Computed values

At the GGA-PBE level, tetragonal ordered Nb₀.₅Ta₀.₅Mo [P4/mmm] shows a density of states within about 0.2 eV of the Fermi level of 0.575 states/eV per atom and a mean Fermi velocity of 7.498 10⁵ m/s.

According to GGA-PBE, monoclinic MgZn₅O₆ [Cm] has a theoretical smallest direct gap of 1.074 eV.

At the GGA-PBE level, orthorhombic V₂O₅ [Pbam] shows a theoretical band gap of 1.24 eV. When V2O5 (orthorhombic layered (Pmmn)) is measured, the optical gap is 2.3 eV (single crystal, 300 K, transmission EELS).

At the GGA-PBEsol level, zinc-blende Sn₀.₅Ge₀.₅ shows a volume of 28.5 Å³ per atom.

According to PBE0, Sc2Se3 [Pnma] (+2% biaxial strain in the (100) plane) has a theoretical smallest direct gap of 1.777 eV. When unstrained Sc2Se3 (Fddd) is measured, the band gap is 2.13 eV.

At the r²SCAN level, cubic HfCo₂ [Fd3̄m] (remark: doubtful) shows a net moment of 0.68 μB per atom.

At the AM05 level, L12 Ni₃Au shows an elastic constant C12 of 180.6 GPa, an elastic constant C44 of 121.8 GPa, a largest spin moment on one atom of 0.506 μB, a Poisson's ratio (Hill average) of 0.334, a longitudinal speed of sound in a polycrystal of 4.885 km/s and a transverse speed of sound in a polycrystal of 2.437 km/s.

According to r²SCAN, rhombohedral YTaAg₂Cu₈ [R3m] (-1% biaxial strain in the (0001) plane) has a density of states within about 0.4 eV of the Fermi level of 0.405 states/eV per atom, an energy relative to the unstrained cell of 2.618 meV/atom and a mean in-plane stress, positive in tension of -2.800 GPa.

At the GGA-PBEsol level, hexagonal AuC₆ [P6/mmm] (at 3 GPa) shows a theoretical band gap of 0.00 eV.

At the GGA-PBEsol level, monoclinic MnFe₂ [C2/m] (-0.8% biaxial strain in the (010) plane) shows a longest distance from Mn to its first shell of neighbours of 2.457 Å and a strain normal to the (010) plane of 0.796 %.

According to PET-OMat-S (machine-learned potential), Bh CoPt [P6̄m2] (at 6 GPa) has a volume of 13.2 Å³ per atom. Experiment gives CoPt (P4/mmm) at ambient pressure a volume of 13.34 Å³/atom (diffraction).

At the GGA-PBEsol level, B2 TiCu [Pm3̄m] (on the lattice of TiRu) shows a density of states within about 0.2 eV of the Fermi level of 0.870 states/eV per atom, a mean Fermi velocity of 2.827 10⁵ m/s, a spin polarisation near the Fermi level of -2.55 % and a largest spin moment on one atom of 0.573 μB.

At the LDA level, cubic ordered Al₀.₇₅In₀.₂₅N [Pm3̄m] (-3% uniaxial strain along [110]) shows a volume of 9.3 Å³ per atom.

At the r²SCAN level, LiInO2 [I41/amd] (+2% uniaxial strain along [001]) shows a volume of 11.0 Å³ per atom.

At the MACE-MPA-0 (machine-learned potential) level, orthorhombic Ti₃VSi₄ [Pmmm] shows an energy of formation of -0.47 eV per atom.

According to PBE+D3(BJ), VSnSe4 [P-3m1] (-1% uniaxial strain along [11-20]) has a volume of 22.3 Å³ per atom.